Experiment gives unstrained PbSe0.5S0.5 (alloy, Fm-3m) a band gap of 0.33 eV (300 K). We ran CAM-B3LYP on tetragonal ordered PbSe0.5S0.5 (space group P4/mmm) (+3% shear strain between [001] and [110]) and found that its theoretical min. direct gap is 3.067 eV, its energy relative to the unstrained structure is 1.799 meV/atom and its shear stress is 0.667 GPa. We ran PBEsol on monoclinic Cd2Hg3S2Se3 (space group Cm) (-3.6% biaxial strain in the (100) plane) and found that its theoretical energy gap is 0.00 eV. We ran PBEsol on cubic Sc2Ti2O7 (space group Fd-3m) and found that its mean atomic volume is 10.6 Å3/atom. We ran AK13 on tetragonal B7NP6 (space group I-4m2) and found that its hole effective mass (harmonic mean over directions) is 0.334 m_0.